* CaZnPtGe₂ in I4̄m2, (100)-oriented surface, 4.2 Å thick: PET-OMat-S (machine-learned potential) surface energy γ 0.69 J m⁻²
* RbK₄F₅, slab cut parallel to the (110) plane, slab thickness ca. 11 Å, Miller indices {321} referred to the underlying cubic lattice: LDA ionization potential 5.71 eV
* Mg₂Hg₆SeSTe₆ in Pm: r2SCAN enthalpy of formation -0.45 eV atom⁻¹
* Ta₃NbRu₄ in I4/mmm: optB88-vdW (remark: doubtful: it includes the strain energy of another functional's geometry) enthalpy of formation -0.29 eV atom⁻¹
* Ca₃W₂N₆, slab cut parallel to the (101) plane, roughly 8 angstroms thick, using the ordered phase's crystallographic axes: PBEsol electron affinity χ 3.43 eV
* zirconium monosulfide, slab cut parallel to the (100) plane, ~9 Å thick, outermost S replaced by Te: r2SCAN calculated E_gap 0.00 eV
* YPtSn in P6̄2m, (101̄0)-oriented surface, 19.3 Å thick: SOGGA E_vac − EF 3.34 eV
* MgZnO₂ in Pmma, (100)-oriented surface, 14.8 Å thick: vdW-DF2 ionization potential 5.63 eV
* Bi₂OS₂ in Cmme, As on the S site (4-fold site), 1 out of 12: HSE06+D3(BJ) (remark: doubtful: a missing or small moment may come from starting with too little spin, or none) calculated widest band gap in the vicinity of the Fermi level 0.687 eV, calculated ε(lowest unoccupied) − ε(highest occupied) 0.000 eV, M_tot per cell 0.000 μB, largest on-site spin moment 0.000 μB; vs lab value: undoped Bi2OS2 (tetragonal layered, CeOBiS2 type, P4/nmm): band gap = 0.99 eV (powder, diffuse reflectance)
* HfTaV in P3m1: PET-OMat-S (machine-learned potential) atomic volume 18.1 A^3/atom
* Cd3Zn2S2Se3 in R3m, (11-20) surface, 4.1 Å film: PET-MAD-S 1.6 (machine-learned potential) surface energy γ 0.31 J m⁻²
* SnSi₅C₆ in P4̄m2: HSE06 calculated widest band gap in the vicinity of the Fermi level 1.927 eV, calculated ε(lowest unoccupied) − ε(highest occupied) 1.927 eV
* InAl₃As₄ in P3m1, (112̄0)-oriented surface, 8.2 Å thick: r2SCAN electron affinity χ 3.66 eV
* Ca2RuPt3Si4 in P-4m2, neutral Ca-on-Si antisite (site 2 of 3), 40-atom cell, from the pure elements: AM05 (remark: doubtful: it includes the strain energy of another functional's geometry) energy of formation 0.92 eV
* MgZrPdCu in F4̄3m, neutral vacancy on the Zr sublattice, vs. pure elements, 32 atoms/cell: r2SCAN energy of formation 2.74 eV
* Pt5PdCu4 in P4/mmm, (110) surface, 3.9 Å film: HSE06 (remark: doubtful) electronic DOS in a window of about ±0.2 eV centered on the Fermi energy 0.712 states/eV per atom
* TiAl₂ in P6₃/mmc, Mn on the Ti site, 1 out of 12: r²SCAN+rVV10 electronic DOS in a window of about ±0.4 eV centered on the Fermi energy 0.411 states/eV per atom, spin polarization ratio near the Fermi energy 3.22 %, M_tot per cell 2.123 μB, largest on-site spin moment 3.827 μB
* TaVO₅ in Pnma: PBE0 calculated widest band gap in the vicinity of the Fermi level 4.406 eV, calculated ε(lowest unoccupied) − ε(highest occupied) 4.406 eV
* CrPd₁₄Te in P4/mmm, neutral antisite Te on the Pd sublattice (site 1 of 5), periodic cell with 32 atoms: PBEsol electronic DOS in a window of about ±0.4 eV centered on the Fermi energy 1.101 states/eV per atom, spin polarization ratio near the Fermi energy 18.60 %, largest on-site spin moment 2.923 μB
* CaZrP in P4/nmm: PET-OMAD-S (machine-learned potential) enthalpy of formation -1.01 eV atom⁻¹
* K2MnCl4Br2 in I4/mmm: r2SCAN calculated E_gap 0.54 eV
* TiCu₂ in Fd3̄m: r2SCAN electronic DOS in a window of about ±0.4 eV centered on the Fermi energy 0.809 states/eV per atom, spin polarization ratio near the Fermi energy 20.06 %, largest on-site spin moment 1.421 μB
* Mg₂Cd₂HgSSe₄ in Pm: r2SCAN harmonic mean of the directional hole effective masses 0.335 m_0, median of the energy distribution of optical transitions 5.626 eV, mixing energy relative to Mg₂Cd₃SSe₄ and Mg₂Hg₃SSe₄ in the R3m structure 1.166 meV atom⁻¹
* Ni₂InGa₂ in P3̄m1, (0001)-oriented surface, 9.7 Å thick: HSE06 calculated E_gap 0.00 eV